GGA-PBE run on TaHf3N4 (space group R-3m, no. 166) finished: crystal density = 14.00 g/cm^3, average nearest-neighbor distance ⟨d_NN⟩ = 2.250 Å, a = 3.194 Å, lattice constant c = 31.12 Å, average Ta-site bond length (6 nearest neighbors) = 2.233 Å
GGA-PBEsol run on Al2GaSb3 (space group P3m1, no. 156) finished: crystal density = 4.650 g/cm^3, average nearest-neighbor distance ⟨d_NN⟩ = 2.659 Å, a = 4.351 Å, lattice constant c = 10.65 Å, average Sb-site bond length (4 nearest neighbors) = 2.664 Å
GGA-PBE run on double perovskite Cs2AgAsCl6 (space group Fm-3m), -1.2% uniaxial strain along [001] finished: crystal density = 3.738 g/cm^3, average nearest-neighbor distance ⟨d_NN⟩ = 2.785 Å, shortest Cs nearest-neighbour distance = 3.723 Å, maximum first-shell bond length around cesium = 3.753 Å, mean transverse normal strain = 0.463 %
GGA-PBEsol run on NbVO4 (space group Cmmm, no. 65), spins alternating (001) planes finished: crystal density = 5.360 g/cm^3, average nearest-neighbor distance ⟨d_NN⟩ = 1.966 Å
GGA-PBE run on SnSiO4 (space group C222_1, no. 20) finished: crystal density = 3.352 g/cm^3, average nearest-neighbor distance ⟨d_NN⟩ = 1.700 Å, a = 7.425 Å, b = 7.432 Å, lattice constant c = 7.570 Å, average Sn-site bond length (4 nearest neighbors) = 1.952 Å
GGA-PBE run on HfNbO4 (space group R-3m) finished: crystal density = 8.704 g/cm^3, average nearest-neighbor distance ⟨d_NN⟩ = 2.177 Å, a = 3.552 Å, lattice constant c = 17.57 Å, average Nb-site bond length (8 nearest neighbors) = 2.174 Å
PBE+D3(BJ) run on WTaS2Se2 (space group P3m1, no. 156) finished: crystal density = 8.416 g/cm^3, average nearest-neighbor distance ⟨d_NN⟩ = 2.480 Å, a = 3.290 Å, lattice constant c = 12.35 Å, average Ta-site bond length (6 nearest neighbors) = 2.516 Å
GGA-PBE run on Li2Fe3NbO8 (space group R-3m) (remark: not the ground state) finished: crystal density = 4.297 g/cm^3, average nearest-neighbor distance ⟨d_NN⟩ = 1.999 Å, a = 5.988 Å, lattice constant c = 15.02 Å, average Fe-site bond length (6 nearest neighbors) = 2.053 Å
GGA-PBEsol run on AlScO3 (space group R32, no. 155) finished: crystal density = 3.968 g/cm^3, average nearest-neighbor distance ⟨d_NN⟩ = 1.956 Å, a = 5.063 Å, lattice constant c = 13.56 Å, average Sc-site bond length (6 nearest neighbors) = 2.102 Å [experiment: AlScO3 (perovskite, Pnma): density = 4.28 g/cm³]
LDA run on Cu2KBN2 (space group I4/mmm, no. 139) finished: crystal density = 5.075 g/cm^3, average nearest-neighbor distance ⟨d_NN⟩ = 1.830 Å, a = 3.769 Å, lattice constant c = 9.445 Å, average Cu-site bond length (4 nearest neighbors) = 2.141 Å
r²SCAN run on cubic PtK2Br6 (space group Fm-3m, no. 225) finished: crystal density = 4.484 g/cm^3, average nearest-neighbor distance ⟨d_NN⟩ = 2.747 Å, a = 10.37 Å, average Pt-site bond length (6 nearest neighbors) = 2.484 Å [experiment: density = 4.66 g/cm³ (297 K), a = 10.293 Å (experimental value quoted from Wruk et al.)]
GGA-PBEsol run on NaPF6 (space group R-3, no. 148) finished: crystal density = 2.643 g/cm^3, average nearest-neighbor distance ⟨d_NN⟩ = 1.713 Å, lattice constant c = 13.68 Å, average P-site bond length (6 nearest neighbors) = 1.628 Å [experiment: NaPF6 (Fm-3m): density = 2.369 g/cm³ (298 K)]
GGA-PBEsol run on GaIn3Se4 (space group I422, no. 97) finished: crystal density = 5.973 g/cm^3, average nearest-neighbor distance ⟨d_NN⟩ = 2.791 Å, a = 7.788 Å, lattice constant c = 6.692 Å, average Se-site bond length (2 nearest neighbors) = 2.619 Å
rev-vdW-DF2 run on W2S3Se (space group P-6m2) finished: crystal density = 8.071 g/cm^3, average nearest-neighbor distance ⟨d_NN⟩ = 2.439 Å, a = 3.202 Å, lattice constant c = 25.15 Å, average W-site bond length (6 nearest neighbors) = 2.449 Å
GGA-PBE run on YGaO3 (space group P63/mmc) finished: crystal density = 5.393 g/cm^3, average nearest-neighbor distance ⟨d_NN⟩ = 2.011 Å, a = 3.553 Å, lattice constant c = 11.64 Å, average Y-site bond length (6 nearest neighbors) = 2.283 Å
GGA-PBE run on In (space group Im-3m, no. 229) finished: crystal density = 6.863 g/cm^3, average nearest-neighbor distance ⟨d_NN⟩ = 3.305 Å, a = 3.816 Å, shortest In nearest-neighbor distance = 3.305 Å [experiment: In (distorted ccp, I4/mmm): density = 7.31 g/cm³]
r²SCAN run on TaTiC2 (space group P-6m2) finished: crystal density = 8.931 g/cm^3, average nearest-neighbor distance ⟨d_NN⟩ = 2.202 Å, a = 5.131 Å, lattice constant c = 6.186 Å, average distance from the Ti site to its first coordination shell = 2.344 Å
GGA-PBE run on LiSbTe2 (space group R3m, no. 160) finished: crystal density = 4.318 g/cm^3, average nearest-neighbor distance ⟨d_NN⟩ = 2.822 Å, a = 5.093 Å, lattice constant c = 19.72 Å, average Li-site bond length (4 nearest neighbors) = 2.941 Å
GGA-PBE run on VSi2 (space group I4/mmm, no. 139) finished: crystal density = 4.619 g/cm^3, average nearest-neighbor distance ⟨d_NN⟩ = 2.566 Å, a = 3.141 Å, lattice constant c = 7.804 Å, average V-site bond length (10 nearest neighbors) = 2.576 Å [experiment: VSi2 (hexagonal, P6222): density = 4.7 g/cm³]
r²SCAN run on ThCr2Si2-type Pd2SrSb2 finished: crystal density = 7.587 g/cm^3, average nearest-neighbor distance ⟨d_NN⟩ = 2.851 Å, a = 4.649 Å, lattice constant c = 11.02 Å, average Sb-site bond length (5 nearest neighbors) = 2.712 Å [experiment: a = 4.588, c = 10.737 Å (high-temperature form, ThCr2Si2 type)]
GGA-PBE run on Ga4P3N (space group P-43m, no. 215) finished: crystal density = 4.376 g/cm^3, average nearest-neighbor distance ⟨d_NN⟩ = 2.185 Å, a = 5.270 Å, average distance from the Ga site to its first coordination shell = 2.082 Å
GGA-PBEsol run on In3N2P (space group P3m1, no. 156) finished: crystal density = 6.110 g/cm^3, average nearest-neighbor distance ⟨d_NN⟩ = 2.238 Å, a = 3.710 Å, lattice constant c = 18.40 Å
GGA-PBE run on AlGa2P2Sb (space group P3m1, no. 156) finished: crystal density = 4.089 g/cm^3, average nearest-neighbor distance ⟨d_NN⟩ = 2.429 Å, a = 4.059 Å, lattice constant c = 9.964 Å, average P-site bond length (4 nearest neighbors) = 2.436 Å
GGA-PBEsol run on AuSb4 (space group C2/c, no. 15) finished: crystal density = 8.575 g/cm^3, average nearest-neighbor distance ⟨d_NN⟩ = 2.800 Å, a = 6.296 Å, b = 12.16 Å, lattice constant c = 6.986 Å, angle β between the conventional lattice vectors a and c = 97.98 °
LDA run on delta-HfN, +0.5% biaxial strain in the (001) plane finished: crystal density = 14.26 g/cm^3, average nearest-neighbor distance ⟨d_NN⟩ = 2.228 Å, shortest N nearest-neighbour distance = 2.228 Å, maximum first-shell bond length around nitrogen = 2.243 Å, perpendicular strain ε_⊥ along the (001) normal = -0.168 % [experiment: unstrained HfN (Fm-3m): density = 13840 kg/m³]
GGA-PBEsol run on LiO3Cl (space group P21/m) finished: crystal density = 2.273 g/cm^3, average nearest-neighbor distance ⟨d_NN⟩ = 1.607 Å, a = 4.236 Å, b = 5.488 Å, lattice constant c = 5.794 Å, angle β between the conventional lattice vectors a and c = 101.4 ° [experiment: LiO3Cl (phase not stated): density = 2.631 g/cm³ (293 K)]
GGA-PBE run on HgMg6S7 (space group R-3m, no. 166) finished: crystal density = 3.675 g/cm^3, average nearest-neighbor distance ⟨d_NN⟩ = 2.629 Å, a = 3.731 Å, lattice constant c = 64.17 Å, average Hg-site bond length (6 nearest neighbors) = 2.760 Å
GGA-PBEsol run on GeSc2SeTe3 (space group Imm2, no. 44) finished: crystal density = 5.560 g/cm^3, average nearest-neighbor distance ⟨d_NN⟩ = 2.756 Å, a = 5.718 Å, b = 5.805 Å, lattice constant c = 11.24 Å, average Sc-site bond length (6 nearest neighbors) = 2.862 Å
GGA-PBEsol run on AlGa4NAs4 (space group I-4m2, no. 119) finished: crystal density = 5.142 g/cm^3, average nearest-neighbor distance ⟨d_NN⟩ = 2.328 Å, a = 3.860 Å, lattice constant c = 26.86 Å, average N-site bond length (4 nearest neighbors) = 2.128 Å
GGA-PBEsol run on VErO3 (space group Pm-3m, no. 221) finished: crystal density = 8.254 g/cm^3, average nearest-neighbor distance ⟨d_NN⟩ = 2.041 Å, a = 3.769 Å, average Er-site bond length (12 nearest neighbors) = 2.665 Å
r²SCAN run on CoRu (space group R-3m, no. 166) finished: crystal density = 10.66 g/cm^3, average nearest-neighbor distance ⟨d_NN⟩ = 2.585 Å, a = 2.619 Å, lattice constant c = 12.58 Å, average Ru-site bond length (12 nearest neighbors) = 2.602 Å
GGA-PBEsol run on Hg3SeTe2 (space group P-3m1) finished: crystal density = 10.07 g/cm^3, average nearest-neighbor distance ⟨d_NN⟩ = 2.929 Å, a = 4.169 Å, lattice constant c = 10.25 Å, average Hg-site bond length (6 nearest neighbors) = 2.953 Å